{"compound": "V3RuCN3", "space_group": "P3m1", "method": "DFT (PBE)", "remark": "doubtful: it includes the strain energy of another functional's geometry", "formation energy [eV per atom]": -0.6}
{"compound": "RuPdNi2Ge4", "space_group": "Pm", "method": "BLYP", "density of states within about 0.2 eV of the Fermi level [states/eV per atom]": 0.520}
{"compound": "ordered Cd0.5Hg0.5Te", "space_group": "P3m1", "system": "-2% uniaxial strain along [11-20]", "method": "DFT (r2SCAN)", "lowest optical phonon at the zone centre (negative if imaginary) [cm⁻¹]": 21.60}
{"compound": "CuMnAs", "space_group": "Pmm2", "system": "+1% biaxial strain in the (001) plane, other dimensions held", "expt.": "CuMnAs (Pnma): ordered moment 4.3 μB (for Mn, give or take 0.2, at 6 K, by neutron diffraction, on a single crystal of Cu₀.₉₈Mn₀.₉₆As)", "method": "DFT (PBE)", "density of states within about 0.2 eV of the Fermi level [states/eV per atom]": 0.604, "spin polarisation near the Fermi level [%]": 12.39, "largest spin moment on one atom [μB]": 3.230}
{"compound": "La2Rh2Li", "space_group": "P4/mbm", "method": "PET-OMAD-S (machine-learned potential)", "remark": "without LO-TO splitting", "highest zone-center phonon [cm⁻¹]": 294}
{"compound": "Au3In4Sn", "space_group": "P4mm", "method": "PBE+D3(BJ)", "density [g/cm³]": 11.06, "mean distance to the nearest neighbour [Å]": 2.988, "lattice constant a [Å]": 3.270, "lattice constant c [Å]": 16.41, "mean distance from the Au site to its first shell of neighbours [Å]": 3.122}
{"compound": "WMoIrCoCu4", "space_group": "Amm2", "system": "+1% biaxial strain in the (001) plane, other dimensions held", "method": "DFT (r2SCAN)", "density of states within about 0.2 eV of the Fermi level [states/eV per atom]": 0.882, "energy relative to the unstrained cell [meV/atom]": 3.912, "mean in-plane stress, positive in tension [GPa]": 4.992}
{"compound": "SnC", "space_group": "P6_3mc", "system": "+3% uniaxial strain along [1-100]", "method": "HSE03", "theoretical smallest direct gap [eV]": 1.379}
{"compound": "pyrite-type SnO2", "space_group": "Pa-3", "system": "+2% biaxial strain in the (111) plane, other dimensions held", "method": "CHGNet 0.3.0 (machine-learned potential)", "energy relative to the unstrained cell [meV/atom]": 9.292, "mean in-plane stress, positive in tension [GPa]": 6.277}
{"compound": "Ge3S2Se", "space_group": "P-3m1", "method": "DFT (PBE)", "volume [Å³ per atom]": 21}
{"compound": "PtPb4", "space_group": "P4/nbm", "method": "MACE-MPA-0 (machine-learned potential)", "formation energy [eV per atom]": -0.1}
{"compound": "Sc4InAlN6", "space_group": "C2/m", "system": "+2% uniaxial strain along [001]", "method": "DFT (r2SCAN)", "volume [Å³ per atom]": 11}
{"compound": "Eu2Cu12P7", "space_group": "P-3", "method": "PBE+U", "magnetic moment [μB per atom]": 0.7}
{"compound": "AgZnH3", "space_group": "Pm-3m", "method": "PET-OMat-S (machine-learned potential)", "remark": "doubtful: the cell is unstable against strain in DFT", "elastic constant C11 [GPa]": 57.41, "elastic constant C12 [GPa]": 73.61, "elastic constant C44 [GPa]": -21.30}
{"compound": "VSe2", "system": "two-dimensional crystal", "method": "MACE-MPA-0 (machine-learned potential)", "lowest optical phonon at the zone centre (negative if imaginary) [cm⁻¹]": 117.2}
{"compound": "2H-GaAs", "system": "+3% biaxial strain in the (0001) plane", "expt.": "GaAs (P63mc): highest zone-centre phonon 267 cm⁻¹ (nanostructure, Raman scattering at room temperature)", "method": "DFT (PBE)", "remark": "without LO-TO splitting", "highest zone-center phonon [cm⁻¹]": 239}